[HSE] Zr2As (#139), same cell size and shape as Ti2As: DOS near E_F (about ±0.2 eV) = 0.380 states/eV per atom
[PET-OMat-S (machine-learned potential)] TaRhZn2 (#99): elastic modulus C44 = 80.07 GPa, Poisson's ratio (Voigt–Reuss–Hill average) = 0.337, speed of sound (longitudinal, polycrystalline) = 4.103 km s⁻¹, transverse elastic wave velocity in the polycrystal = 2.034 km s⁻¹, Debye temperature derived from elastic moduli = 273.8 K
[SOGGA] Zr2AgCu (P4/mmm): DOS near E_F (about ±0.2 eV) = 0.935 states/eV per atom, Fermi-surface average of v_F = 4.429 10⁵ m/s, shear modulus (VRH average) = 45.02 GPa, aggregate Young's modulus Y (VRH) = 120.2 GPa, elastic modulus C11 = 158.8 GPa, elastic modulus C12 = 87.69 GPa
[GGA-PBEsol] Ni5PtCo2 (#139): bulk modulus B_0 = 235 GPa
[rVV10] CdPSeO2 (#12): direction-averaged hole mass m_h (harmonic mean) = 0.806 m_0
[PBEsol+D3(BJ)] ZnSnAs2 (#160): computed band gap = 0.00 eV [lab value: ZnSnAs2 (chalcopyrite, I-42d): band gap 0.73 eV (300 K)]
[r²SCAN] CsHS (P21/m), -0.5% biaxial strain in the (010) plane: wavenumber of the lowest-lying optical phonon at the Brillouin zone centre (negative if imaginary) = 21.38 cm-1, mean clamped-ion dielectric constant = 2.699, mean long-wavelength refractive index = 1.643
[DD-RSH-CAM] trirutile-type MgTa2O6, uniaxial [110] strain of +1.6%: computed band gap = 5.50 eV [lab value: MgTa2O6 (P42/mnm): optical gap 4.28 eV (at an unstated temperature, from the absorption edge in transmission, on a single crystal)]
[HSE] MoRu3 (P63/mmc): computed band gap = 0.00 eV
[EAM (force field)] Pt2Au3 (R-3m), +1% biaxial strain in the (0001) plane: strain energy per atom = 2.433 meV atom⁻¹, average in-plane stress (σ_xx + σ_yy)/2 (tensile > 0) = 2.182 GPa
[r²SCAN] TiV2MoN4 (#156): cell volume per atom = 9.2 A^3/atom
[r²SCAN] SrCa3Ge4 (Cm), +1% uniaxial strain along [100] (remark: without LO-TO splitting): ω_max(Γ) = 214 cm-1
[GGA-PBEsol] Mg2Ge4S3Se3 (#8): a = 19.90 Å, unit-cell edge length b = 3.851 Å, length of lattice vector c = 6.679 Å, ρ = 4.630 g/cm³, average nearest-neighbour interatomic distance = 2.673 Å, β (conventional cell) = 109.6 °
[r²SCAN] CaPdSb2O6 (#146) (remark: doubtful: this method may have relaxed the cell to another structure than the given one): cell volume per atom = 15.2 A^3/atom
[GGA-PBEsol] Sn2Si3 (#44): cell volume per atom = 25.3 A^3/atom
[GGA-PBEsol] PtBiTe (#31), uniaxial [001] strain of +2.4%: wavenumber of the lowest-lying optical phonon at the Brillouin zone centre (negative if imaginary) = 51.36 cm-1